ferroelectric LiNbO3, (11-20) facet, 7.7 Å thin film / PBEsol / CBM depth below vacuum: 4.31 eV; vs experiment: LiNbO3 (R3c): electron affinity 1.5 eV
Zn5S3SeTe (Imm2), neutral Zn vacancy (site 2 of 5), 30-atom cell, from the pure elements / PET-OMat-S (machine-learned potential) / formation energy E_f: 1.90 eV
HfSe2, two-dimensional (2D) nanosheet / HSEsol / ionisation energy: 6.01 eV
orthorhombic Co2Ni2As3P (Pmm2) / PBEsol / theoretical density: 7.726 g/cm³ / average nearest-neighbor distance ⟨dNN⟩: 2.332 Å / cell length a: 3.525 Å / cell parameter along the b axis: 4.929 Å / c lattice constant: 6.074 Å / mean As–neighbor distance (6 nearest neighbors): 2.392 Å
yellow TlI / r²SCAN+rVV10 / theoretical min. direct gap: 2.408 eV; vs experiment: band gap 2.79 eV
tetragonal VNbO4 (P-42_1m) / SevenNet-l3i5 (machine-learned potential) / Voigt–Reuss–Hill shear modulus: 41.74 GPa / aggregate Young's modulus Y (VRH): 117.2 GPa / elastic tensor component C11: 254.8 GPa / elastic tensor component C12: 183.3 GPa / elastic tensor component C13: 158.1 GPa / elastic tensor component C33: 340.9 GPa
trigonal TaNb3S4Se4 (P3m1), neutral S self-interstitial, 36-site supercell / r²SCAN+D3(BJ) / maximum change in position of a host atom: 0.290 Å
C15 HfW2 (Fd-3m), Y substituting for Hf, 1 in 8 / r2SCAN / ΔE_sub: 1.33 eV
KIn2Ga2 (I4/mmm) / PET-OMAD-S (machine-learned potential) / formation energy per atom: -0.14 eV atom⁻¹
LiMgN, (101) slab, with a thickness of about 12 Å / PBEsol / theoretical min. direct gap: 1.278 eV
SbAs (R3m), (11-20) surface, 6.1 Å film / r²SCAN+D4 (remark: doubtful: it includes the strain energy of another functional's geometry) / specific surface energy: 0.62 J m⁻²
Hf4Te7S, two-dimensional (2D) nanosheet / r2SCAN / CBM depth below vacuum: 4.71 eV
cubic RuGe2 (Fm-3m), (111) facet, 16.9 Å thin film / MACE-MPA-0 (machine-learned potential) / specific surface energy: 0.58 J m⁻²
MnNi2Si, (110) slab, ≈8 Å thick, Mn → Fe substitution at the outermost Mn sites / PBE / average nearest-neighbor distance ⟨dNN⟩: 2.420 Å / thickness d from the bottommost to the topmost atom: 6.343 Å / distance from a substituted site to the nearest host atom in the film: 2.482 Å
orthorhombic Hf2Ni3Si4 (Cmce), (110) facet, 7.2 Å thin film / r2SCAN / average nearest-neighbor distance ⟨dNN⟩: 2.358 Å / slab thickness d between the centres of the outermost atoms: 6.458 Å / shortest interatomic distance d_min: 2.234 Å
orthorhombic MgCuAl2 (Cmcm), Li at the Mg position, 1 out of 12 / r2SCAN / cell length a: 3.988 Å / cell parameter along the b axis: 9.227 Å / c lattice constant: 7.037 Å / average nearest-neighbor distance at the 13-coordinate dopant site: 2.971 Å / change in cell volume per atom: -0.172 %
Na2Mg2SbAs (Pmma), (110) surface, 9.0 Å film / LDA / theoretical min. direct gap: 0.794 eV
InAl5PAs5 (Cm) / r2SCAN / cell length a: 17.59 Å / cell parameter along the b axis: 4.035 Å / c lattice constant: 8.081 Å
monoclinic GeSi3 (C2/m), (100) facet, 6.3 Å thick hydrogen-passivated film / PBEsol / CBM depth below vacuum: 3.54 eV
Au2PbP2 (Cmcm), neutral P vacancy, 30-atom cell / PBEsol / mean outward displacement of first-shell atoms from the defect site: -0.007 Å / maximum change in position of a host atom: 1.624 Å
9R-ZnS, (11-20) facet, 5.6 Å thin film / PBE / theoretical band gap Eg: 2.84 eV; vs experiment: bulk ZnS (phase not stated): band gap 3.6 eV (300 K)
orthorhombic GeSc2SeTe3 (Imm2), (010) facet, 8.6 Å thin film / LDA / specific surface energy: 0.46 J m⁻²
trigonal BiTeI (P3m1) / HSE06@PBE / theoretical band gap Eg: 1.66 eV; vs experiment: band gap 0.38 eV
orthorhombic SiGe (Iba2) / PBEsol (remark: doubtful: it includes the strain energy of another functional's geometry) / formation energy per atom: 0.14 eV atom⁻¹
rhombohedral TaS2 (R-3m), two-dimensional (2D) nanosheet, 3L / PBE+D3(BJ) / average nearest-neighbor distance ⟨dNN⟩: 2.467 Å / thickness d from the bottommost to the topmost atom: 14.84 Å / mean spacing of neighbouring layers: 5.875 Å
orthorhombic SrZrGaSb (Amm2) / PET-MAD-S 1.6 (machine-learned potential) / average volume per atom: 27.2 Å³ per atom
beta-InSe, two-dimensional (2D) nanosheet, layer number N = 1 / r²SCAN+D3(BJ) (remark: without LO-TO splitting) / highest optical phonon frequency at Γ: 229 1/cm
NiAsSe (P213), (001) surface, 5.9 Å film / PBE / average nearest-neighbor distance ⟨dNN⟩: 2.367 Å / slab thickness d between the centres of the outermost atoms: 4.424 Å / shortest interatomic distance d_min: 2.321 Å
TiPtSi (F-43m) / PBE / directionally averaged hole effective mass (harmonic mean): 0.762 m₀ / maximum zone-centre vibrational frequency of the computational cell: 355.2 1/cm
3R-MoS2 (R3m), two-dimensional (2D) nanosheet, 3L / PBEsol (remark: doubtful) / ionisation energy: 5.42 eV; vs experiment: MoS2 (2H monolayer, P63/mmc): ionisation energy 6.02 eV (monolayer, UPS)
rhombohedral CuCrS2 (R3m), (11-20) facet, 6.9 Å thin film / PBEsol / specific surface energy: 0.73 J m⁻²
trigonal SrMg2FeH8 (P-3m1), neutral Fe-on-Mg antisite, 36-atom supercell, elemental reference states / PBE / formation energy E_f: 2.45 eV